{"formula": "orthorhombic BaCl₂", "sg": "Pnma", "case": "(001) biaxial strain, ε = -3.6%", "xc": "DFT (PBEsol)", "lowest optical phonon at the zone centre (negative if imaginary) [cm⁻¹]": 43.97, "mean electronic relative permittivity": 3.496, "long-wavelength refractive index (mean over directions)": 1.870, "lab value": "unstrained BaCl2 (α, Pnma): refractive index 1.736"}
{"formula": "orthorhombic ordered Ba₀.₅Sr₀.₅ZrO₃", "sg": "Amm2", "case": "(100) biaxial strain, ε = +2.4%", "xc": "DFT (PBE)", "hole mass (harmonic mean over directions) [m_e]": 1.465, "energy relative to the unstrained cell [meV/atom]": 13.61, "mean in-plane stress, positive in tension [GPa]": 5.762}
{"formula": "Ge", "case": "ultrathin sheet", "xc": "DFT (PBE)", "density of states within about 0.2 eV of the Fermi level [states/eV per atom]": 0.135}
{"formula": "hexagonal Y₃Co₈Sn₄", "sg": "P6₃mc", "xc": "DFT (PBE)", "energy of formation [eV/atom]": -0.31}
{"formula": "tetragonal Sr₃VMoO₇", "sg": "I4mm", "xc": "WC", "net moment [μB/atom]": 0.05}
{"formula": "monoclinic In₂Au₂O₃S₃", "sg": "C2", "xc": "DFT (PBEsol)", "shortest distance from O to its first shell of neighbours [Å]": 2.067, "longest distance from O to its first shell of neighbours [Å]": 2.243}
{"formula": "cubic CeOS", "sg": "F4̄3m", "xc": "hybrid DFT (HSE06)", "calculated smallest direct gap [eV]": 2.484}
{"formula": "monoclinic SnGa₄Se₇", "sg": "Pc", "case": "uniaxial [001] strain of +1%", "xc": "DFT (PBEsol)", "volume [Å³/atom]": 26.3, "lab value": "unstrained SnGa4Se7 (Pc): volume 26.25 Å³/atom (293 K, diffraction)"}
{"formula": "tetragonal KSbO₂S", "sg": "P4mm", "case": "+2.25% shear, axes [001] and [110]", "xc": "DFT (PBE)", "remark": "doubtful", "density of states within about 0.2 eV of the Fermi level [states/eV per atom]": 0.299}
{"formula": "cubic Rb", "sg": "Im3̄m", "xc": "PBE+D3(BJ)", "bulk modulus [GPa]": 3, "lab value": "bulk modulus 2.66 GPa (298 K, isothermal)"}
{"formula": "2H-WTe₂", "xc": "r2SCAN+rVV10", "remark": "doubtful", "hole mass (harmonic mean over directions) [m_e]": 0.493}
{"formula": "orthorhombic Mn₃O₄", "sg": "Fdd2", "case": "uniaxial [001] strain of -0.8%", "xc": "DFT (PBEsol)", "mean electron mass [m_e]": 1.47}
{"formula": "monoclinic ordered Mg₀.₇₅Zn₀.₂₅O", "sg": "C2/m", "xc": "rigid-ion Morse (force field)", "remark": "without LO-TO splitting", "top optical phonon [cm-1]": 698}
{"formula": "hexagonal ordered Ta₀.₅Nb₀.₅C", "sg": "P6̄", "case": "(0001) biaxial strain, ε = +2.4%", "xc": "DFT (r2SCAN)", "lattice constant a [Å]": 5.433, "lattice constant c [Å]": 5.891, "density [g/cm³]": 9.854, "mean distance to the nearest neighbour [Å]": 2.184, "shortest distance from Ta to its first shell of neighbours [Å]": 2.206, "longest distance from Ta to its first shell of neighbours [Å]": 2.235}
{"formula": "rhombohedral YSc₂Al₂N₅", "sg": "R3m", "case": "(0001) biaxial strain, ε = -2%", "xc": "DFT (PBEsol)", "energy relative to the unstrained cell [meV/atom]": 13.93, "mean in-plane stress, positive in tension [GPa]": -10.61}
{"formula": "rock-salt TaC", "case": "+3% [001] uniaxial strain, lateral dimensions fixed", "xc": "PET-MAD-S 1.6 (machine-learned potential)", "remark": "without LO-TO splitting", "top optical phonon [cm-1]": 514}
{"formula": "monoclinic AlB₂N₂P", "sg": "Cm", "xc": "DFT (PBEsol)", "calculated band gap [eV]": 0.54}
{"formula": "monoclinic W₃ReS₂Se₆", "sg": "Pm", "case": "(001) biaxial strain, ε = +1.5%", "xc": "GFN1-xTB (tight binding)", "volume [Å³/atom]": 18.6}
{"formula": "monoclinic Pb₅ZnS₄Se₂", "sg": "C2/m", "xc": "rSCAN", "remark": "doubtful: it includes the strain energy of another functional's geometry", "energy of formation [eV/atom]": -0.62}
{"formula": "trigonal Co₉Pd₅", "sg": "P3m1", "xc": "DFT (PBEsol)", "lattice constant a [Å]": 2.602, "lattice constant c [Å]": 28.87, "density [g/cm³]": 10.42, "mean distance to the nearest neighbour [Å]": 2.490}
{"formula": "wurtzite GaP", "sg": "P6₃mc", "xc": "revPBE", "calculated smallest direct gap [eV]": 1.306, "lab value": "GaP (wurtzite, P63mc): band gap 2.13 eV (nanostructure, 4 K)"}
{"formula": "orthorhombic ordered In₀.₅Al₀.₅P₀.₅Sb₀.₅", "sg": "Pmm2", "xc": "MACE-MPA-0 (machine-learned potential)", "volume [Å³/atom]": 27.6}
{"formula": "monoclinic Li₄AgF₅", "sg": "C2/m", "case": "(001) biaxial strain, ε∥ = +1.5%, ε⊥ = 0", "xc": "DFT (PBEsol)", "mean distance to the nearest neighbour [Å]": 2.010, "shortest distance from Li to its first shell of neighbours [Å]": 1.922, "longest distance from Li to its first shell of neighbours [Å]": 2.101}
{"formula": "tetragonal ordered Zr₀.₅Ti₀.₅O₂", "sg": "I4̄m2", "case": "(001) biaxial strain, ε = +1%", "xc": "DFT-LDA", "remark": "doubtful", "lowest optical phonon at the zone centre (negative if imaginary) [cm⁻¹]": -142.3}